DFT results

According to DFT-PBEsol, a (11-20) slab of trigonal CrTi2MoN4 (chromium titanium molybdenum nitride) in P3m1, No. 156 (film 5.6 angstroms in thickness) has a spin polarisation near the Fermi level of 0.05 % and a largest atomic spin magnetic moment of 0.949 Bohr magnetons.

According to DFT (r2SCAN), PdF2-type cobalt fluoride (remark: not the ground state) has a spin polarisation near the Fermi level of -100 % and a largest atomic spin magnetic moment of 2.703 Bohr magnetons. Measurements on CoF2 (P42/mnm) find an ordered moment of 2.57 μB (for Co, at a low temperature).

At the DFT-PBEsol level, the Ge_Al defect in Heusler NbCo2Al (substitution level 1/8) (remark: doubtful: the average over energy may be far from the value at the Fermi level itself, and can even change the other way) shows a spin polarisation near the Fermi level of -6.44 %.

According to DFT (r2SCAN), the N_C^{0} defect (next to 3 Hf and 3 V) in trigonal Hf5VC2N4 in P3m1, No. 156 (48-atom host supercell) (remark: doubtful) has a spin polarisation near the Fermi level of -0.22 %, a cell spin magnetic moment of 1.141 Bohr magnetons and a largest atomic spin magnetic moment of 1.457 Bohr magnetons.